Computed values

With r2SCAN+D3(BJ)-ATM, we obtain for a (110)-oriented surface of GeSiW [No. 107] (film thickness 7.0 Å) a total DOS at the Fermi energy of 0.616 states/eV per atom.
With SevenNet-l3i5 (machine-learned potential), we obtain for aluminum trifluoride [No. 221] an atomic volume of 12 Å^3/atom. Experiment gives AlF3 (R-3c) a volume of 10.92 Å³/atom (diffraction).
With GGA-PBEsol, we obtain for SiC3 [P-4m2] an atomic volume of 8 Å^3/atom.
Calculations on an Al dopant on a Si site (Al_Si) in orthorhombic nickel monosilicide [No. 62] (1-in-16 replacement) with GGA-PBE yield a mean density of states in a window of roughly ±0.4 eV centred on E_F of 0.287 states/eV per atom.
Calculations on the (100) surface of SiC [C2/m] (19.9 Å film) with HSE yield a calculated lowest direct bandgap of 1.657 eV. Experiment gives bulk SiC (3C, F-43m) a smallest direct gap of 6.0 eV (298 K).
With revTPSS, we obtain for CdIn4S8Zn [No. 216] an average electron effective mass of 0.13 m0.
Calculations on AgI4Na3 [No. 215] with RPBE yield a harmonic mean of the directional hole effective masses of 1.481 m0, a Voigt–Reuss–Hill shear modulus of 2.49 GPa, a Young's modulus (Voigt–Reuss–Hill average) of 6.98 GPa, a largest normal-mode wavenumber at the simulation cell's Brillouin-zone center of 163.2 cm-1 and an energy of mixing ΔE_mix (reference states: AgI and NaI, both in space group F-43m) of 3.776 meV atom⁻¹.
With GGA-PBE, we obtain for CaH4Mg [No. 11] an a-axis lattice constant of 5.865 Å, a b-axis lattice constant of 3.650 Å, a c of 6.105 Å, a crystallographic density D_x of 1.767 g/cm3, a mean NN distance of 2.016 Å and a β (conventional cell) of 100.2 °.
With GGA-PBEsol, we obtain for N4Nb3Ta [No. 187] an a-axis lattice constant of 2.954 Å and a c of 11.03 Å.
Calculations on the (100) surface of GeSiO4 [Pmn21] (5.5 Å film) with LDA yield a mean NN distance of 1.700 Å, a height difference between the highest and lowest nuclei in the film of 5.513 Å and a minimum interatomic distance of 1.657 Å.
With GGA-PBEsol, we obtain for a Zr dopant on a Sn site (Zr_Sn) (next to 5 S and 1 Se) in a sheet of S3SeSn2 (1-in-12 replacement) an a-axis lattice constant of 3.693 Å, a b-axis lattice constant of 12.76 Å, a thickness between the outermost atoms of 3.257 Å, an avg. dopant–NN distance (6 neighbors) of 2.610 Å and a relative change in area per atom of 0.157 %.
With HSE06@PBE, we obtain for a 2D form of PtS4Sn [No. 10] (thickness 1 layer) an E_vac − E_CBM of 4.6 eV.
Calculations on the neutral vacancy (Vac_C) (site 1 of 2) in graphite (carbon) [No. 194] (36-atom supercell, elemental reference states) with RPBE (remark: doubtful: it includes the strain energy of another functional's geometry) yield an energy of formation of 7.7 eV.
Calculations on O4TiV [No. 65] with PW91 yield a magnetic moment of 0.2 Bohr magnetons per atom.
With GGA-PBE, we obtain for FeNi3Pt4 [No. 115] an a-axis lattice constant of 3.789 Å, a c of 7.557 Å, a crystallographic density D_x of 15.49 g/cm3, a mean NN distance of 2.603 Å and a mean separation ⟨d⟩ between nickel and its 12 closest neighbors of 2.656 Å.
Calculations on a neutral Cr vacancy defect (Vac_Cr) in cubic Laves phase Cr2Nb (24-atom supercell, Nb-rich conditions) with GGA-PBE yield an energy of formation of 2.6 eV.
With GGA-PBEsol, we obtain for a (110)-oriented surface of C1b MnPtSb (film thickness 4.4 Å) a mean density of states in a window of roughly ±0.2 eV centred on E_F of 0.718 states/eV per atom, a spin polarization near the Fermi level of 40.88 % and a largest atomic spin magnetic moment of 4.295 Bohr magnetons.
With LDA, we obtain for Cl6FeTi [No. 146] a magnetic moment of 0.5 Bohr magnetons per atom.
Calculations on O6Sr2TiZr [No. 87] with r²SCAN yield an atomic volume of 13 Å^3/atom.
With PBE+D3(BJ), we obtain for a (11-20)-oriented surface of Cd5S3SeTe [No. 160] (film thickness 6.4 Å) a VBM depth below vacuum of 5.5 eV.
With GGA-PBEsol, we obtain for Ge2Si3 [No. 12] a calculated lowest direct bandgap of 0.514 eV.
Calculations on a (001)-oriented surface of Ni3Sn4 [No. 12] (film thickness 15.3 Å) with GGA-PBE yield a mean density of states in a window of roughly ±0.2 eV centred on E_F of 0.549 states/eV per atom.
With GGA-PBE, we obtain for a (11-20)-oriented surface of C4Si3Sn [No. 160] (film thickness 8.1 Å) a mean NN distance of 1.880 Å, a height difference between the highest and lowest nuclei in the film of 7.312 Å and a minimum interatomic distance of 1.775 Å.
Calculations on a 2D form of In4SSeTe2 [No. 6] (thickness 1 layer) with PBE0+D4 yield a VBM depth below vacuum of 6.6 eV.
With PET-OMat-S+D3(BJ) (machine-learned potential), we obtain for SSb4Se2Te3 [No. 8] an atomic volume of 29 Å^3/atom.
Calculations on the (001) surface of rock-salt AgCl [Fm-3m] (11.2 Å film) with GGA-PBEsol (remark: doubtful: it includes the strain energy of another functional's geometry) yield a surface formation energy of 0.2 J m⁻².
Calculations on a sheet of Mo4TeSeS6 with RPBE (remark: doubtful: it includes the strain energy of another functional's geometry) yield an E_f of -0.7 eV per atom.
Calculations on C6Si5Sn [No. 156] with PET-OMat-S (machine-learned potential) yield a bulk modulus of 184 GPa.
With r²SCAN, we obtain for cobalt difluoride [No. 136] (biaxially strained by -1.6% in the (001) plane) a largest atomic spin magnetic moment of 2.590 Bohr magnetons. Experiment gives unstrained CoF2 (P42/mnm) an ordered moment of 2.57 μB (for Co, at a low temperature).
Calculations on LiPSiZr [No. 129] with GGA-PBE yield a mean density of states in a window of roughly ±0.4 eV centred on E_F of 0.177 states/eV per atom.
With LDA, we obtain for the (110) surface of Sn [Fm-3m] (5.1 Å film) a surface formation energy of 0.5 J m⁻². When Sn (I41/amd) is measured, the mean surface energy is 0.685 J/m² (at the melting point).
Calculations on dimolybdenum nitride [No. 166] with PET-OMAD-S (machine-learned potential) yield an atomic volume of 12 Å^3/atom. In experiments on Mo2N (I41/amd), the volume is 11.76 Å³/atom (diffraction).